When a two-dimensional structure of Pt2 Se4 Te2 Ti1 is calculated with PBEsol, the calculated band gap is 0.24 eV. When a Pd1 S1 Se1(001) slab (P2₁/c, No. 14) (8.7-Å-thick slab) is calculated with PBE, the calculated band gap is 0.00 eV. In the lab, bulk Pd1 S1 Se1 (PdS2 type) shows a band gap of 0.65 eV. When an As2 Ga3 P1(100) slab (I4̄m2, No. 119) (10.0-Å-thick slab) is calculated with r2SCAN+rVV10, the calculated band gap is 1.03 eV. When an Ir1 S1 Sb1(100) slab (Pmn2₁, No. 31) (3.8-Å-thick slab) is calculated with PBE0@PBE, the calculated band gap is 1.40 eV. When an α-cadmium(II) sulfate(100) slab (Pmn2₁, No. 31) (13.2-Å-thick slab) is calculated with HSE06@PBE, the calculated band gap is 4.59 eV. When a two-dimensional structure of GaSe (gallium(II) selenide) is calculated with PBE, the calculated band gap is 1.82 eV. We ran rev-vdW-DF2 on a C1 N3 Ti4(010) slab (C2/m, No. 12) (7.5-Å-thick slab) and found that its calculated band gap is 0.00 eV. When Zr3TiO8 (P-43m) is calculated with GW (G0W0 from PBE), the calculated band gap is 5.13 eV. We ran PBE on the (001) surface of ZrTiO4 (P2/c) (10.2 Å film) and found that its calculated band gap is 2.29 eV. In the lab, bulk ZrTiO4 (alloy, Pbcn) shows a band gap of 3.65 eV (diffuse reflectance at room temperature). We ran PBEsol on Co1 Fe1 Mn2 Ni10 Pd2 (I4/mmm, No. 139) and found that its calculated band gap is 0.00 eV. We ran r2SCAN on ordered Cd₀.₅Zn₀.₅S (P3m1, No. 156) and found that its calculated band gap is 1.87 eV. We ran rVV10 on MoC (molybdenum monocarbide) (P6₃/mmc, No. 194) and found that its calculated band gap is 0.00 eV. Experiment gives MoC (phase not stated) a band gap of 0 eV (a metal, no gap). When a Be3 S1 Se2 Te1 Zn1(010) slab (Cm, No. 8) (7.6-Å-thick slab) is calculated with r2SCAN+D4, the calculated band gap is 2.43 eV. When IrPt (Pmmn) is calculated with PBE, the calculated band gap is 0.00 eV. When an Ag1 Cs1 F3(100) slab (I4/mcm, No. 140) (9.5-Å-thick slab) is calculated with PBEsol, the calculated band gap is 0.00 eV. When a two-dimensional structure of ordered In₀.₅Ga₀.₅S₀.₂₅Se₀.₇₅ (Cm, No. 8) (thickness 1 layer) is calculated with PBE+D3(BJ), the calculated band gap is 1.79 eV. We ran HSE06@PBE on ordered W₀.₅Mo₀.₅STe (Cm, No. 8) and found that its calculated band gap is 1.30 eV. When a rock salt sodium bromide(001) slab (11.8-Å-thick slab) is calculated with PBEsol, the calculated band gap is 4.20 eV. As measured, bulk NaBr (Fm-3m) has a band gap of 7.1 eV. We ran r2SCAN on ScNbO4 (Cmc21) and found that its calculated band gap is 3.31 eV. In experiments on ScNbO4 (monoclinic wolframite-type, P2/c), the band gap is 4.8 eV (powder, UV-vis diffuse reflectance). When ordered AlAs₀.₂₅P₀.₇₅ (P4̄3m, No. 215) is calculated with GW (G0W0 from PBEsol), the calculated band gap is 1.89 eV. We ran HSE06@PBE on a cubic dimagnesium germanide(111) slab (11.0-Å-thick slab) and found that its calculated band gap is 0.96 eV. Measurements on bulk Mg2Ge (antifluorite, Fm-3m) find a band gap of 0.54 eV (298 K, indirect). When the (110) surface of MnFePdNi (P4mm) (5.7 Å film) is calculated with PBEsol, the calculated band gap is 0.00 eV. We ran HSE06 on α-quartz silicon dioxide (P3₂21, No. 154) and found that its calculated band gap is 7.73 eV. When it is measured, the band gap is 8.9 eV (hexagonal, direct). We ran RPBE on NiAs₂ (nickel diarsenide) (Fm3̄m, No. 225) and found that its calculated band gap is 0.00 eV. Experimentally, NiAs2 (β, rammelsbergite, marcasite type, Pnnm) has a band gap of 0.05 eV (ceramic, approximate thermal gap from 400-500 K data, sintered sample, resistivity versus temperature).